Calculated properties

1. Ga6AlN7 (gallium aluminum nitride) [C2/m], biaxially strained by -0.5% in the (100) plane: PBE atomic volume 9.5 Å³ per atom
2. ordered ZrGe0.5Si0.5O4 [P3]: rigid-ion Morse (force field) atomic volume 25.4 Å³ per atom
3. CdHgBr4 [C2/m]: PBE+D3(BJ) atomic volume 29.5 Å³ per atom
4. intermetallic Fe3CoPt3Ni5 [Pmm2], biaxially strained by -2.25% in the (001) plane: PBE atomic volume 12.2 Å³ per atom
5. intermetallic Ag2Cu2Al [I4mm]: SevenNet-0 (machine-learned potential) atomic volume 15.0 Å³ per atom
6. TiMo2ReS8 [P3m1]: PBE+D3(BJ) atomic volume 17.4 Å³ per atom
7. HfSn2GeO8 [Pm]: SevenNet-l3i5 (machine-learned potential) atomic volume 13.4 Å³ per atom
8. BaCd2Sb2 (barium cadmium antimonide) [P-3m1]: CHGNet 0.3.0 (machine-learned potential) atomic volume 33.7 Å³ per atom
9. BaAgVF7 (barium silver vanadium fluoride) [C2]: PBE+U atomic volume 15.7 Å³ per atom
10. O8SiSn6 [P6_3mc]: SevenNet-l3i5 (machine-learned potential) atomic volume 19.1 Å³ per atom; vs expt.: volume 18.77 Å³/atom (diffraction)
11. ordered Ta1.5Nb1.5CAs2 [P-3m1]: MACE-MPA-0 (machine-learned potential) atomic volume 15.5 Å³ per atom
12. SnPbS2 [P4/mmm]: r2SCAN atomic volume 25.6 Å³ per atom